Simulation summary

compound & symmetry & functional & result & expt. \\
\hline
Ba3Hf2O7 & I4/mmm, No. 139 & PBE0 & calculated min. direct gap 6.03 eV; mass density 7.72 g/cm³; energy relative to the most stable decomposition products -1 meV per atom & - \\
SbO(AsO4) & P212121, No. 19 & HSE & calculated min. direct gap 3.99 eV & - \\
K2Ga3 & I4/mmm, No. 139 & HSE & calculated min. direct gap 0.87 eV; calculated electronic band gap Eg with SOC included 0.71 eV & - \\
β-CdP2 & P43212 & HSE & calculated min. direct gap 2.30 eV & band gap 2.02 eV (single crystal, 293 K) \\
Cu4ZrTe4 & P-43m, No. 215 & HSE & calculated min. direct gap 2.27 eV & - \\
Ga2SiS & I-42d, No. 122 & HSE & calculated min. direct gap 2.26 eV; calculated electronic band gap Eg with SOC included 2.10 eV & - \\
MgIn2N2 & R-3m & HSE & calculated min. direct gap 1.12 eV; calculated electronic band gap Eg with SOC included 1.05 eV & - \\
Ba5Sb4 & Cmce & HSE & calculated min. direct gap 1.12 eV & - \\
C (carbon) & Immm, No. 71 & HSE & calculated min. direct gap 1.55 eV & C (Fd-3m): smallest direct gap 7.3 eV (ultraviolet reflectance with Kramers-Kronig analysis) \\
RbPO3 (rubidium polyphosphate) & Pnma, No. 62 & HSE & calculated min. direct gap 6.58 eV; mass density 2.99 g/cm³; energy relative to the most stable decomposition products 9 meV per atom & - \\
Rb2PtC2 & P-3m1, No. 164 & HSE & calculated min. direct gap 1.79 eV & - \\
MgSb2Te4 & R-3m, No. 166 & HSE & calculated min. direct gap 0.77 eV & - \\